DFT results

Ga2NP (space group Pmn21) by DFT (r2SCAN) => isotropic shear modulus μ (Hill approximation) 72.33 GPa, Young's modulus E in the Hill approximation 180.9 GPa, Poisson's ratio (Voigt–Reuss–Hill average) 0.251, Vickers hardness predicted by an empirical model 10.92 GPa, longitudinal sound speed in the polycrystalline material 6.616 km/s, transverse acoustic velocity vT in polycrystalline form 3.816 km/s
GePbSn₂ (space group I4̄2d, tetragonal), [001] axis strained uniaxially by +0.75% by DFT (r2SCAN) => cell volume per atom 33.4 A^3/atom
Al₃As₄Ga₄N₃ (space group Imm2, orthorhombic) by hybrid DFT (HSE06) => calculated E_gap 0.70 eV
LiLa2AuO2Te2 (space group P-4m2) by DFT (PBEsol) (remark: doubtful) => total (electronic + ionic) dielectric constant 20.9
Ca2AlTaO6 (space group Fm-3m) by mBJ => hole effective mass mh* harmonically averaged over directions 1.380 m_e, median optical transition energy 10.03 eV
CoMnNi₆ (space group Pmm2, orthorhombic) by DFT-LDA => net magnetization 1.02 μB per atom
F₆TiZn (space group Fm3̄m, cubic), pressure: 12 GPa by vdW-DF2 => cell volume per atom 14.0 A^3/atom
dolomite-type MgCdC2O6 (space group R-3) by hybrid DFT (HSE06) (remark: doubtful) => hole effective mass mh* harmonically averaged over directions 2.735 m_e
Ge2H6O2S (space group Cmcm), -0.75% uniaxial strain along [010] by HSE06+D3 => maximum first-shell bond length around germanium 1.518 Å
Cu₂La₃ (space group I4/mmm, tetragonal) by DFT-LDA (remark: doubtful: it includes the strain energy of another functional's geometry) => heat of formation -0.04 eV/atom
CrRu₅ (space group P6̄2m, hexagonal) by PET-OMat-S (machine-learned potential) (remark: without LO-TO splitting) => highest phonon wavenumber at q = 0 (without LO–TO splitting) 254 cm^-1
CdCu₇ (space group Fm3̄m, cubic) by WC => calculated E_gap 0.00 eV
P (space group R3̄m, rhombohedral) by vdW-DF2 => cell volume per atom 29.6 A^3/atom [experiment: P (Cmce): volume 19.03 Å³/atom (293 K, diffraction)]
In₅Sc₃ (space group Cmmm, orthorhombic) by DFT (PBEsol) => θD from elastic constants 286.1 K
Al₃As₃BiIn (space group Amm2, orthorhombic) by SevenNet-l3i5 (machine-learned potential) => heat of formation -0.25 eV/atom
Fe₃Ta₂Zr (space group P4/mmm, tetragonal) by DFT (PBEsol) => density of states within about 0.2 eV of the Fermi energy 0.778 states/eV per atom, spin polarization near EF 60.21 %, isotropic shear modulus μ (Hill approximation) 65.66 GPa, Young's modulus E in the Hill approximation 178.2 GPa, C11 332.4 GPa, C12 152.3 GPa